Simulation summary

DFT-PBEsol run on tetragonal K3 Na1 Nb2 O12 Ta2 in P-4m2 (remark: doubtful: it includes the strain energy of another functional's geometry) finished: formation energy = -2.7 eV per atom
DFT-PBE run on ilmenite nickel(II) titanate finished: formation energy = -2.1 eV per atom; vs experimental value: formation enthalpy = -1202 kJ/mol (298 K, Kubaschewski's thermochemical tables)
DFT-PBE run on rhombohedral Ga1 In3 Se6 in R3 finished: formation energy = -0.4 eV per atom
PET-OMAD-S (machine-learned potential) run on monoclinic Bi3 S2 Sb1 Se1 Te3 in Cm (remark: doubtful: it includes the strain energy of another functional's geometry) finished: formation energy = -0.3 eV per atom
DFT (LDA) run on α-cristobalite-like carbon dioxide (remark: doubtful: it includes the strain energy of another functional's geometry) finished: formation energy = -1.2 eV per atom
DFT-PBEsol run on rhombohedral In1 O3 Ti1 in R3c finished: formation energy = -2.2 eV per atom
optB86b-vdW run on HgP4 in P21/c (remark: doubtful: it includes the strain energy of another functional's geometry) finished: formation energy = 0.1 eV per atom
SevenNet-l3i5 (machine-learned potential) run on monoclinic C2 Nb1 Ta1 in C2/m finished: formation energy = -0.6 eV per atom
DFT-PBE run on rhombohedral Au1 In4 Pt1 in R-3m finished: formation energy = -0.4 eV per atom
MACE-MPA-0 (machine-learned potential) run on ζ-niobium(V) oxide finished: formation energy = -2.7 eV per atom; vs experimental value: Nb2O5 (phase not stated): formation enthalpy = -2.869 eV/atom (298 K)
rVV10 run on monoclinic zinc metasilicate in C2/m (remark: doubtful: it includes the strain energy of another functional's geometry) finished: formation energy = -2.2 eV per atom; vs experimental value: ZnSiO3 (phase not stated): formation enthalpy = -1260 kJ/mol (298 K)
DFT-PBEsol run on orthorhombic Ge1 Si3 W2 in Amm2 finished: formation energy = -0.3 eV per atom
DFT-PBE run on Nb1 S3 Te1 W1, sheet (remark: doubtful: it includes the strain energy of another functional's geometry) finished: formation energy = -0.7 eV per atom
optB88-vdW run on 4H-silicon carbide (remark: doubtful: it includes the strain energy of another functional's geometry) finished: formation energy = -0.3 eV per atom; vs experimental value: formation enthalpy = -66.6 kJ/mol (4H)
r²SCAN+D3(BJ)-ATM run on orthorhombic Ge1 O8 Si1 Sn2 in Imm2 finished: formation energy = -2.1 eV per atom
DFT-r2SCAN run on trigonal C6 Ta5 Zr1 in P-3m1 finished: formation energy = -0.8 eV per atom
DFT-PBEsol run on monoclinic C3 Nb2 Ta4 in Cm finished: formation energy = -0.6 eV per atom
WC run on AuCu3-type LaPb3 (remark: doubtful: it includes the strain energy of another functional's geometry) finished: formation energy = -0.5 eV per atom; vs experimental value: formation enthalpy = -229 kJ/mol (give or take 0.022, at 300 K, by direct isoperibol calorimetry)
AM05 run on Li3N-type sodium nitride finished: formation energy = 0.2 eV per atom
MACE-MPA-0 (machine-learned potential) run on trigonal Al6 As3 N1 P2 in P31m finished: formation energy = -0.6 eV per atom
PET-OMAD-S (machine-learned potential) run on cubic Ag1 Li4 Na3 S4 in P-43m finished: formation energy = -1.0 eV per atom
rVV10 run on rhombohedral Ge1 I8 Sn3 in R-3m finished: formation energy = -0.8 eV per atom
r²SCAN+rVV10 run on trigonal Fe5 Mn1 in P-3m1 (remark: doubtful) finished: formation energy = 0.1 eV per atom
WC run on tetragonal Cu2 O2 Sr1 in I4_1/amd (remark: doubtful: it includes the strain energy of another functional's geometry) finished: formation energy = -1.4 eV per atom